Computed values

With PBEsol, we obtain for the point defect Pb(In) in LaPd2In in P63/mmc, no. 194 (1 in every 8 substituted) a substitution energy of 0.43 eV. Calculations on a sheet of 1T-PtSe2 in P-3m1 (2 layers) with PBE+D3(BJ) yield an electron affinity of 4.57 eV. With HSE06, we obtain for a (11-20) slab of ScTlS2 in P63/mmc, no. 194 (thickness t = 9.5 Å) an electron affinity of 2.38 eV. Calculations on a two-dimensional crystal of nickel monosulfide with LDA yield an electronic density of states near the Fermi level (within about 0.4 eV) of 1.084 states/eV per atom. Calculations on a (11-20) slab of CSi2 in P3m1, no. 156 (thickness t = 9.6 Å) with PBEsol yield an electronic density of states near the Fermi level (within about 0.2 eV) of 0.227 states/eV per atom. With optB88-vdW, we obtain for a (101) slab of RhPb2 in I4/mcm, no. 140 (thickness t = 11.0 Å) a computed bandgap of 0.00 eV. Measurements on bulk RhPb2 (C16, I4/mcm) find a band gap of 0 eV (a metal, no gap). Calculations on In4TeSe2S in P3m1, no. 156 with MACE-MPA-0+D3(BJ) (machine-learned potential) yield a modulus of rigidity (Hill average) of 11.10 GPa, an isotropic Young's modulus in the Voigt–Reuss–Hill (VRH) scheme of 29.16 GPa, an elastic tensor component C11 of 58.15 GPa, an elastic tensor component C12 of 21.74 GPa, an elastic tensor component C13 of 10.65 GPa and an elastic tensor component C33 of 39.26 GPa. With PBEsol, we obtain for the neutral point defect v(O) (site 1 of 6) in Ba3HfTi2O9 in Cm, no. 8 (30-atom supercell) a mean radial shift ⟨Δr⟩ of the defect's first neighbours (negative if inward) of 0.190 Å and a greatest distance moved by any host atom of 0.217 Å. With PBEsol, we obtain for a (101) slab of C16 Zr2Fe (thickness t = 4.2 Å) a surface formation energy of 1.90 J/m^2. Calculations on a sheet of Zn4PbGe3O8 with AM05 (remark: doubtful) yield an electron affinity of 2.36 eV. Calculations on a two-dimensional crystal of In3Ga3S2Se4 in Cm, no. 8 (2L) with PBE+D3(BJ) (remark: doubtful) yield an ionisation energy of 5.64 eV. With PBEsol, we obtain for the (11-20) surface of GaAlNAs in P3m1 (5.4 Å film) a computed bandgap of 0.43 eV. With PET-OMat-S (machine-learned potential), we obtain for a (11-20) slab of RuPdSi4 in R-3m, no. 166 (thickness t = 8.0 Å) a surface formation energy of 1.10 J/m^2. Calculations on a two-dimensional crystal of Ge2Sb2Se5 in P-3m1, no. 164 (2L) with HSE06@PBE yield an ionisation energy of 5.07 eV. Calculations on the neutral point defect Zn(Te) in ordered ZnS0.5Te0.5 in R3m, no. 160 (28-atom supercell) with PBE yield a computed widest DOS gap near the Fermi level EF of 0.553 eV and a computed energy of the lowest unoccupied state relative to the highest occupied state of 0.328 eV. Measurements on undoped ZnS0.5Te0.5 (alloy) find a band gap of 2.36 eV. With PBEsol, we obtain for the point defect P(Si) (site 5 of 5) in SnSi5C6 in P3m1, no. 156 (1 in every 15 substituted) a computed widest DOS gap near the Fermi level EF of 0.536 eV and a computed energy of the lowest unoccupied state relative to the highest occupied state of 0.000 eV. Calculations on a (001) slab of tetragonal palladium(II) fluoride (thickness t = 6.9 Å) with PBE yield an electronic density of states near the Fermi level (within about 0.2 eV) of 0.931 states/eV per atom. Calculations on a sheet of Al4TeSeS2 with MACE-MPA-0+D3(BJ) (machine-learned potential) yield a formation enthalpy of -0.63 eV atom⁻¹. Calculations on a (10-10) slab of hcp iron in P63/mmc, no. 194 (thickness t = 8.5 Å) with revPBE (remark: doubtful) yield an electronic density of states near the Fermi level (within about 0.2 eV) of 1.900 states/eV per atom. With PBE, we obtain for the point defect B(C) in carbon in I41/amd, no. 141 (biaxial ε∥ = -1% on (001), doping level 1/32) (remark: doubtful: it includes the strain energy of another functional's geometry) a substitution energy of 1.22 eV. Calculations on Ge2Sb2Se2S3 in Cm with PBE (remark: doubtful: it includes the strain energy of another functional's geometry) yield an enthalpy of mixing ΔH_mix from the Cm end members Ge2Sb2Se5 and Ge2Sb2S5 of 5.694 meV/atom. Calculations on Bi substituting for Ca in CaZn2Sb2 in P-3m1 (1 in 6) with PBE yield a substitution energy of 2.97 eV. Calculations on 2H-WTe2 in P63/mmc with PBE yield a computed widest DOS gap near the Fermi level EF of 0.762 eV and a computed energy of the lowest unoccupied state relative to the highest occupied state of 0.762 eV. As measured, WTe2 (1T' monolayer, Pmn21) has a band gap of 0.06 eV (monolayer, film, doped, ARPES). With LDA, we obtain for a (11-20) slab of niobium subcarbide in P-3m1, no. 164 (thickness t = 12.5 Å) an electronic density of states near the Fermi level (within about 0.2 eV) of 0.573 states/eV per atom. With r²SCAN, we obtain for the (10-10) surface of wurtzite InAs in P63mc (3.7 Å film) a computed bandgap of 1.71 eV. Experiment gives InAs (wurtzite, P63mc) a band gap of 0.44 eV (nanostructure, 300 K, polarized photocurrent spectroscopy). With LAK, we obtain for the neutral point defect v(O) (site 3 of 3) in TiSi3O8 in C2/m, no. 12 (36-atom supercell) a computed widest DOS gap near the Fermi level EF of 2.564 eV and a computed energy of the lowest unoccupied state relative to the highest occupied state of 0.033 eV. Calculations on La3In in Fm-3m, no. 225 with PBE yield a formation enthalpy of -0.16 eV atom⁻¹. With PBEsol, we obtain for Ti2ZrNbGe2Si6 in C222, no. 21 a computed bandgap of 0.00 eV. Calculations on PbNbO3 in Pm-3m, no. 221 with r2SCAN+rVV10 yield a cell volume per atom of 13.3 Å^3/atom. Calculations on a (111) slab of NaTl-type LiCd (thickness t = 11.5 Å) with PET-OMat-S (machine-learned potential) yield a surface formation energy of 0.90 J/m^2. With r²SCAN, we obtain for the neutral point defect In(i) in InAlO3 in R3m, no. 160 (35-atom supercell) (remark: doubtful) a total magnetic moment per cell of 1 μ_B. With PET-OMat-S (machine-learned potential), we obtain for a (110) slab of B2 AlPd in Pm-3m, no. 221 (thickness t = 6.5 Å) a surface formation energy of 1.08 J/m^2.